We ran DFT (r2SCAN) on KInO2 (potassium indium oxide) (space group R-3m, No. 166) and found that its theoretical density is 5.33 g/cm^3 and its energy above the convex hull of competing phases is -118 meV atom⁻¹.
We ran DFT (r2SCAN) on TaReO6 (tantalum rhenium oxide) (space group R3, No. 146) and found that its cell volume per atom is 13.5 Å3/atom.
We ran DFT (PBE) on ordered Ba0.5Sr0.5Ge (space group Pmmn, No. 59) and found that its cell volume per atom is 31.4 Å3/atom.
We ran r2SCAN+rVV10 on HgCd2F6 (mercury cadmium fluoride) (space group P-3m1, No. 164) and found that its calculated Eg is 2.50 eV.
We ran DFT (r2SCAN) on GeSiO4 (space group I41md) and found that its cell volume per atom is 8.5 Å3/atom.
We ran our DFT code (PBEsol) on InP: InP with 3 P removed, in charge state +1, structure dfd829 and found that its ΔE vs. initial structure is -0.24 eV.
We ran DFT (r2SCAN) on ZnBeS2 (space group Pna21) and found that its cell volume per atom is 16.8 Å3/atom.
When Si in GaN is calculated with VASP (PBE+U), the defect level (VBM = 0) is 1.538 eV, the log₁₀ Cp is -13.6 cm³/s and the emission energy is 1.46 eV.
We ran DFT (PBEsol) on Mg4Rh4Ir3P6 (space group Pm-3n) and found that its net magnetic moment μ is 0.00 μB/atom.
Measurements on ThSiO4 (I41/amd) find a formation enthalpy of -3.658 eV per atom (by oxide melt solution calorimetry). We ran DFT (r2SCAN) on ThSiO4 (space group I41/amd) and found that its heat of formation is -3.63 eV atom⁻¹.
We ran DFT (r2SCAN) on a (10-10)-oriented surface of TiRe4OsN2 (titanium rhenium osmium nitride) (space group P-6m2, No. 187) and found that its surface energy is 3.24 J m⁻².
We ran DFT (r2SCAN) on SrLaAlO4 (strontium lanthanum aluminum oxide) (space group Cmcm, No. 63) and found that its calculated minimum vertical gap between the valence and conduction bands is 3.58 eV.
When OsAs2 (Pnnm) is measured, the density is 11.2 g/cm³ (omeiite, 298 K, calculated from cell of natural mineral, about 14% Ru on Os site, X-ray cell). We ran r2SCAN+rVV10 on omeiite (OsAs2) and found that its theoretical density is 11.13 g/cm^3, its energy above the convex hull of competing phases is -188 meV atom⁻¹ and its cohesive energy of the solid is 5.20 eV atom⁻¹.
When a 0.8-µm-thick AlAs layer doped at 5 × 10¹⁵ cm⁻³ is calculated with diode avalanche simulation with ionisation coefficients from HSE06-matched PBE bands and PBE phonons, the breakdown voltage VB is 38.6 V.
We ran hybrid DFT (HSE06) on ilmenite-type ZnGeO3 (space group R-3) and found that its calculated Eg is 4.45 eV.
When RbAlP2O6F2 (space group P-3m1) is calculated with DFT (r2SCAN), the high-frequency dielectric constant ε∞ (r2SCAN) is 2.20.
We ran DFT (PBE) on a (210)-oriented surface of Ir2Si (iridium silicide) (space group Fm-3m, No. 225) and found that its surface energy is 2.05 J m⁻².
When a (102)-oriented surface of LaCuAs2 (lanthanum copper arsenide) (space group P4/nmm, No. 129) is calculated with DFT (r2SCAN), the r2SCAN-calculated energy of nondissociative adsorption of NH3 is -0.87 eV.
We ran r2SCAN+rVV10 on the (0001) surface of TlScS2 (space group P63/mmc) (another cut) (remark: may be polar) and found that its surface energy is 0.94 J m⁻².
When BN: monolayer hexagonal BN with 3 C added and 2 N removed, structure 9f57fb is calculated with our DFT code (PBEsol), the ΔE vs. initial structure is 1.07 eV.
We ran DFT (r2SCAN) on intermetallic WRe47 (space group P-62m, No. 189) and found that its net magnetic moment μ is 0.00 μB/atom.
When Si with 4×10¹³ cm⁻³ Al at +0.3% strain is calculated with VASP (PBEsol) (remark: the next with an even envelope), the level spacing ΔE (ground to next level) is 20.1 meV.
When Ge: the Ge(001) surface with 3 O and 2 H added, structure 59e8cd is calculated with our DFT code (PBEsol), the ΔE vs. initial structure is 0.19 eV.
When LaSbSe(112) surface (space group I4/mmm, No. 139) is calculated with r2SCAN+rVV10, the surface energy is 0.74 J m⁻².
We ran DFT (r2SCAN) on ScHfV2Si2 (scandium hafnium vanadium silicide) (space group P4mm, No. 99) and found that its heat of formation is -0.71 eV atom⁻¹.
When CaAs2O6 (space group P-31m, No. 162) is calculated with r2SCAN+rVV10, the hole effective mass in the heaviest direction is 8.13 mₑ, the splitting between the top two valence bands at the VBM is 0.22 eV, the smallest vertical gap to the next band up among states near the conduction band edge is 1.61 eV and the minimum VB1–VB2 splitting over states near the VBM is 0.02 eV.
When PbSnO2 (lead tin oxide) (space group Pmma, No. 51) is calculated with r2SCAN+rVV10, the cell volume per atom is 18.8 Å3/atom.
We ran DFT (r2SCAN) on intermetallic BaNi12Be6 (space group R-3m, No. 166) and found that its theoretical density is 6.99 g/cm^3, its energy above the convex hull of competing phases is 177 meV atom⁻¹, its cohesive energy of the solid is 4.36 eV atom⁻¹ and its DOS at the Fermi level is 0.52 per eV per atom.
When the (101) surface of TiMoRu2As2 (space group P21/m) is calculated with PET-MAD, the machine learning force field (MLFF) energy of nondissociative N2 adsorption at MLFF-relaxed geometries is -1.05 eV.
In experiments on RbLaS2 (R-3m), the volume is 30.54 Å³/atom (293 K, diffraction). We ran r2SCAN+rVV10 on RbLaS2 (rubidium lanthanum sulfide) (space group R-3m, No. 166) and found that its cell volume per atom is 30.4 Å3/atom.
When 600 °C-grown CdTe + 20% CdSe alloy (anion share 0.1, P dopant at 10^17.3 atoms/cm³) is calculated with VASP (PBEsol with hybrid band edges), the log10 of the hole concentration in cm⁻³ is 16.09, the acceptor level above the valence band maximum is 0.0981 eV, the compensating charge density (log10 of the value in cm⁻³) is 17.24 and the supersaturation expressed as a chemical potential difference is -0.116 eV.
When MgInAlO4 (magnesium indium aluminum oxide) (space group P2/m, No. 10) is calculated with r2SCAN+rVV10, the energy above the convex hull of competing phases is 27 meV atom⁻¹.